Simulation summary

When Co1 Li1 Na1 O4 Sn1 (P2/m, monoclinic) is calculated with r²SCAN (remark: doubtful: the cell and its end members may not have kept one structure), the alloy formation enthalpy from the P2/m parent compounds Na2CoSnO4 and Li2CoSnO4 is 33.05 meV atom⁻¹.
As measured, Li1 Mg1 N1 (alloy, Fm-3m) has a band gap of 3.2 eV (photoacoustic spectroscopy). We ran HSE on Li1 Mg1 N1 (Pnma, orthorhombic) and found that its theoretical bandgap is 3.5 eV.
When Nb2 V1 (P-3m1, trigonal) is calculated with GGA-PBEsol (remark: without LO-TO splitting), the highest-frequency Γ mode without LO–TO splitting is 182 cm-1.
We ran DD-PBE0 on ordered Si0.5Ge0.5O2 (Pnc2, orthorhombic) and found that its theoretical bandgap is 6.5 eV.
We ran PET-OMat-S (machine-learned potential) on As1 Ba1 Pt2 (I-42d, tetragonal) (-3% [110] uniaxial strain) and found that its volume is 28 Å3/atom.
We ran MS-B86bl on Hf1 Mo2 N2 (Immm, orthorhombic) and found that its DOS near EF (about ±0.2 eV) is 0.467 states/eV per atom.
When Pt1 Ta4 (I4/m, tetragonal) is calculated with r²SCAN, the volume is 17 Å3/atom.
When ordered In0.5Ga0.25Al0.25As0.75P0.25 (Cm, monoclinic) (-2% (001) biaxial strain) is calculated with HSE, the frequency of the lowest Γ-point optical mode (negative values denote imaginary frequencies) is 51.05 cm-1.
When La1 Pd1 Si1 (P-6m2, hexagonal) is calculated with GGA-PBEsol, the bulk modulus K is 98 GPa.
When CsRb2TcO4 (I-4) is calculated with HISS, the volume is 23 Å3/atom.
We ran r²SCAN on C1 Hf1 N2 Ta2 (Immm, orthorhombic) and found that its λe-ph is 0.852 and its electron mean free path λ (300 K) is 4.285 nm.
We ran r2SCAN+D3(BJ) on O11 Sc2 Si3 Sn1 (P1, triclinic) and found that its volume is 14 Å3/atom.
We ran PET-OMat-S (machine-learned potential) on Ag2 Be1 Ge1 Se4 (I-42m, tetragonal) and found that its bulk modulus K is 53 GPa.
We ran GFN1-xTB (tight binding) on C2 Pb1 Si5 (Amm2, orthorhombic) and found that its bulk modulus K is 108 GPa.
When AgNiTe2 (R-3m) is calculated with HSE (remark: doubtful: it includes the strain energy of another functional's geometry), the E_f is -0.1 eV atom⁻¹.
Measurements on unstrained VPt (P4/mmm) find a volume of 14.08 Å³/atom (diffraction). We ran MEAM (force field) on B19 VPt (Pmma) (-1.6% uniaxial strain along [010]) and found that its volume is 14 Å3/atom.